Computed values

Calculations on zb-Al₀.₆₇Sc₀.₃₃N:Ca,Si with Ca on 4.17% and Si on 4.17% of cation sites (cell and ions relaxed to zero stress, single Al₂₈Sc₁₆Si₂Ca₂N₄₈ SQS cell) with DFT (PBEsol) (remark: not checked against measurements) yield a cell length a of 4.555 Å.
With DFT-LDA, we obtain for planar-constrained hexagonal h-AlN with 33.3% of the cations replaced by Y (cell and ions relaxed to zero stress, single Al₃₂Y₁₆N₄₈ SQS cell) (remark: not checked against measurements) a cell length a of 3.503 Å and a lattice constant c of 4.475 Å.
Calculations on Pca2₁ ZrO₂ with Y on 6.25% and Nb on 6.25% of the cation sites ((001)-oriented film at -2% biaxial strain, single Zr₂₈Y₂Nb₂O₆₄ special quasirandom structure) with r²SCAN+rVV10 (remark: not checked against measurements) yield a cell length a of 5.170 Å, a unit-cell edge b of 4.968 Å and a lattice constant c of 5.161 Å.
Calculations on Mg-Ta co-doped wurtzite GaN with 25% Mg and 12.5% Ta on the cation sites (cell and ions relaxed to zero stress, single Ga₃₀Mg₁₂Ta₆N₄₈ SQS cell) with r²SCAN+rVV10 (remark: not checked against measurements) yield a cell length a of 3.259 Å and a lattice constant c of 5.217 Å.
With DFT (PBEsol), we obtain for a rutile TiO₂/SiO₂ (110) superlattice (3 and 1 cation planes in turn, stress-free, space group Pmma, the ideal rutile cell's axes a ≤ b) (remark: not checked against measurements; functionals give different space groups) an a-axis length of 4.535 Å, a cell parameter along the b axis of 4.535 Å, a lattice parameter c of 2.861 Å, a cell volume per formula unit of 29.41 Å3 and a largest deviation of α, β or γ from 90° of 0.5 deg.
Calculations on zb-GaN:Zn,Ta with Zn on 4.17% and Ta on 2.08% of cation sites (cell and ions relaxed to zero stress, single Ga₄₅Zn₂TaN₄₈ SQS cell) with DFT-LDA (remark: not checked against measurements) yield a cell length a of 4.468 Å.
With DFT (PBEsol), we obtain for planar-constrained hexagonal h-AlN with 4.17% of the cations replaced by B (in-plane cell vectors of the wurtzite phase's (0001) plane scaled by 0% biaxial strain, one special quasi-random Al₄₆B₂N₄₈ cell) (remark: not checked against measurements) a cell length a of 3.091 Å and a lattice constant c of 4.484 Å.
With hybrid DFT (HSE06), we obtain for Y–Ga co-doped polar o-phase Hf₀.₅Zr₀.₅O₂ (Pca2_1) with Y on 6.25% and Ga on 6.25% of cation sites, compensated by vacancies on 3.12% of O sites (cell and ions relaxed to zero stress, single Hf₁₄Zr₁₄Y₂Ga₂O₆₂ SQS cell) (remark: not checked against measurements) a cell length a of 5.260 Å, a unit-cell edge b of 5.053 Å and a lattice constant c of 5.101 Å.
Calculations on Zn-Ti co-doped wurtzite GaN with 8.33% Zn and 8.33% Ti on the cation sites ((0001)-oriented film at 0% biaxial strain, single Ga₄₀Zn₄Ti₄N₄₈ special quasirandom structure) with DFT (r2SCAN) (remark: not checked against measurements) yield a cell length a of 3.203 Å and a lattice constant c of 5.185 Å.
Calculations on CoW₂B₂ in No. 71 with DFT (r2SCAN) yield a cell length a of 3.1673 Å, a unit-cell edge length b of 4.5396 Å and a lattice parameter c of 7.0655 Å. As measured, it has a = 3.177 Å (quoted experimental cell, on the paper's own axes).
Calculations on C15 YIr2 in Fd-3m with DFT (r2SCAN) yield a cell length a of 7.540 Å. When it is measured, a = 7.518 Å (C15).
With DFT (PBEsol), we obtain for Si-doped polar orthorhombic Hf₀.₅Zr₀.₅O₂ (Pca2₁) with Si on 3.12% of cation sites (cell and ions relaxed to zero stress, single Zr₁₆Hf₁₅SiO₆₄ SQS cell) (remark: not checked against measurements) a cell length a of 5.236 Å, a unit-cell edge b of 5.017 Å and a lattice constant c of 5.054 Å.